Calculated properties

CsRbO (F-43m, #216) was studied in r2SCAN, where its average volume per atom equals 28.4 Å3/atom.
Within PET-OMAD-S (machine-learned potential), orthorhombic ZnSnN2 (Pna21, #33) is found to have an average volume per atom of 13.4 Å3/atom.
Within PBE+U, Ni2TeSe2O8 (C2/c, #15) is found to have an average volume per atom of 14.7 Å3/atom.
Within MACE-MPA-0 (machine-learned potential), FeCoB2 (Pmc21, #26) (uniaxial strain ∥ [001]: +0.8%) is found to have an average volume per atom of 7.8 Å3/atom.
InPt (Pm-3m, #221) was studied in PBEsol, where its average volume per atom equals 17.4 Å3/atom.
InTe (Fm-3m, #225) was studied in MACE-MPA-0 (machine-learned potential), where its average volume per atom equals 31.2 Å3/atom. When InTe (Fm-3m) is measured, the volume is 29.22 Å³/atom (diffraction).
Within PBE+D3(BJ), HfCl4 (P2/c, #13) (under biaxial strain of +0.75% in the (001) plane) is found to have an average volume per atom of 27.6 Å3/atom. Measurements on unstrained HfCl4 (P2/c) find a volume of 27.35 Å³/atom (diffraction).
rock-salt PbS was studied in PET-MAD-S 1.6 (machine-learned potential), where its average volume per atom equals 26.8 Å3/atom. Experimentally, it has a volume of 26.15 Å³/atom (diffraction).
Within PET-OMat-S (machine-learned potential), Pb2SSe (P4/mmm) is found to have an average volume per atom of 28.6 Å3/atom.
Within PET-OMat-S (machine-learned potential), CoPt2Ni (P3m1) (-3% biaxial strain in the (0001) plane) is found to have an average volume per atom of 13.1 Å3/atom.
Ga3Al5As8 (P3m1, #156) (P3m1 chemical order, 12% hetero-pairs) was studied in GFN1-xTB (tight binding), where its average volume per atom equals 22.5 Å3/atom.
HfO2 (P42/nmc, #137) (under biaxial strain of -2% in the (001) plane) was studied in PBEsol, where its average volume per atom equals 10.5 Å3/atom. As measured, unstrained HfO2 (P21/c) has a volume of 11.53 Å³/atom (diffraction).
Si2CGe (P-4m2, #115) (uniaxial strain ∥ [110]: -1%) was studied in PBEsol, where its average volume per atom equals 14.9 Å3/atom.
MgCd2Se3 (P21, #4) (uniaxial strain ∥ [010]: +0.5%) was studied in PBEsol (remark: doubtful: it relaxed to a cell whose proportions differ from the given one's by over 8%), where its average volume per atom equals 27.5 Å3/atom.
Within PBEsol, GeSi3C4 (R3m, #160) (external pressure of 15 GPa) is found to have an average volume per atom of 10.1 Å3/atom.
CdZn3S4 (P3m1, #156) (under biaxial strain of +0.75% in the (10-10) plane) was studied in r2SCAN+D4, where its average volume per atom equals 20.9 Å3/atom.
SiGe (Cm) (-2% biaxial strain in the (010) plane) was studied in PBEsol, where its average volume per atom equals 20.8 Å3/atom.
Within PW91, SiC (P63/mmc, #194) is found to have an average volume per atom of 8.7 Å3/atom. In the lab, SiC (R3m) shows a volume of 10.36 Å³/atom (diffraction).
wurtzite ZnSe (P63mc, #186) was studied in PET-OMAD-S (machine-learned potential), where its average volume per atom equals 22.4 Å3/atom. When it is measured, the volume is 22.39 Å³/atom (diffraction).
CsRb2MnF7 (P4/mbm) was studied in PBE+U, where its average volume per atom equals 19.1 Å3/atom.
Within PBEsol, HfSiC2 (Cm, #8) is found to have an average volume per atom of 13.0 Å3/atom.
ScAlN2 (Pna21, #33) was studied in PET-OMat-S (machine-learned potential), where its average volume per atom equals 12.4 Å3/atom.
VCr3B3C (Amm2, #38) (under biaxial strain of +1.6% in the (001) plane) was studied in PBEsol, where its average volume per atom equals 8.4 Å3/atom.
YLuO3 (P3m1, #156) (under biaxial strain of -1% in the (0001) plane) was studied in r2SCAN, where its average volume per atom equals 13.0 Å3/atom.